Calculated properties

1. MgZn$_2$S$_3$ in Cmc2$_1$, (100) face, 11.6 Å thick: HSE06 hybrid DFT electron affinity 3.16 eV
2. Cs4RhO4 in I4/m, (100) surface, 12.9 Å film: WC (remark: not the ground state) electron affinity 0.78 eV
3. CdGeBr$_4$ in C2/m, two-dimensional crystal, 2L: r2SCAN+rVV10 electron affinity 3.70 eV
4. RbIF in I4/mmm, (101) face, 8.1 Å thick: r2SCAN+SOC electron affinity 2.64 eV
5. zinc-blende InP in F-43m, (110) surface, 10.4 Å film: WC electron affinity 4.05 eV; vs experiment: electron affinity = 4.4 eV ((110) face, derived from the photoelectric threshold)
6. CaSn$_2$Te$_3$ in P$\bar{3}$m1, (11$\bar{2}$0) face, 11.1 Å thick: DFT-LDA electron affinity 4.13 eV
7. AgCdGaTe$_3$ in Cm, (010) face, 8.9 Å thick: HISS+SOC electron affinity 3.49 eV
8. PbCl2-type europium dichloride, (010) face, 8.8 Å thick: HSE03 electron affinity 2.10 eV
9. CuSbTe in Pnma, (100) face, 12.8 Å thick: HSEsol electron affinity 3.95 eV
10. CuAl$_2$Se$_3$I in Cm, (010) face, 3.9 Å thick: DFT (PBEsol) electron affinity 3.68 eV
11. SrZnO$_2$ (strontium zinc oxide) in R$\bar{3}$m, (11$\bar{2}$0) face, 7.6 Å thick: DFT-LDA electron affinity 2.81 eV
12. lambda-manganese dioxide, (001) face, 6.0 Å thick: r2SCAN+rVV10 (remark: not the ground state) electron affinity 5.34 eV; vs experiment: MnO2 (β, P42/mnm): electron affinity = 5.29 eV (pyrolytic, high vacuum after heat treatment)
13. NaBH$_3$ in P$\bar{1}$, (110) face, 11.2 Å thick: r2SCAN meta-GGA electron affinity 0.45 eV
14. HfS$_2$ (hafnium disulphide), two-dimensional crystal: DFT-LDA electron affinity 5.37 eV
15. V$_2$SiN$_2$S$_2$ in P$\bar{6}$m2, (11$\bar{2}$0) face, 6.0 Å thick: HSE06 hybrid DFT (remark: doubtful) electron affinity 5.38 eV
16. YInO$_3$ (yttrium indium oxide) in Pnma, (001) face, 5.5 Å thick: HISS electron affinity 3.22 eV
17. Cs2GeF2Cl4 in I4/mmm, (100) surface, 10.5 Å film: DFT-LDA electron affinity 3.77 eV
18. BaCaSi in Pnma, (100) face, 16.9 Å thick: DFT (PBEsol) electron affinity 3.63 eV
19. Pb$_2$HgO$_2$Cl$_2$ in C2/m, (010) face, 7.8 Å thick: r2SCAN meta-GGA electron affinity 3.03 eV
20. CdAt2 in P-3m1, sheet, 1 layer: DFT-LDA electron affinity 4.21 eV
21. LaNbO4 in I41/a, (101) surface, 14.6 Å film: HSE06 hybrid DFT electron affinity 0.88 eV
22. MgSnAt$_4$, neutral astatine vacancy (VAt) (next to 1 Mg and 2 Sn) in a sheet, 36-atom simulation cell: HISS electron affinity 4.00 eV
23. tetragonal potassium tetrahydroborate, (100) face, 4.6 Å thick: PBEsol+D3(BJ) electron affinity 0.53 eV
24. BaScIrO$_6$ in P312, (11$\bar{2}$0) face, 10.6 Å thick: r2SCAN+rVV10 electron affinity 4.96 eV
25. KMgSbCl$_6$ in P312, (11$\bar{2}$0) face, 13.4 Å thick: r2SCAN+D3(BJ) electron affinity 3.40 eV
26. CaMgSb$_2$ in Pmmn, (100) face, 8.7 Å thick: r2SCAN+D3(BJ) electron affinity 3.64 eV
27. Sb$_6$STe$_8$, two-dimensional crystal: DFT-LDA (remark: doubtful) electron affinity 4.73 eV
28. Ba3Ni2O6 in I4/mmm, (101) surface, 11.4 Å film: HSE06 hybrid DFT (remark: doubtful) electron affinity 4.64 eV
29. vacancy-ordered double perovskite cesium hexabromotellurate, (111) face, 18.8 Å thick: DFT-LDA electron affinity 4.03 eV
30. In$_3$Ga$_2$P$_2$Sb$_3$ in R3m, (11$\bar{2}$0) face, 8.6 Å thick: HISS+SOC electron affinity 3.73 eV
31. RbInPo in Cmcm, (001) face, 8.3 Å thick: DFT (PBEsol) electron affinity 2.96 eV
32. RhBi$_2$ in P2$_1$/c, (010) face, 6.8 Å thick: HSEsol+SOC (remark: doubtful: this k-mesh is coarse for a metal) electron affinity 4.09 eV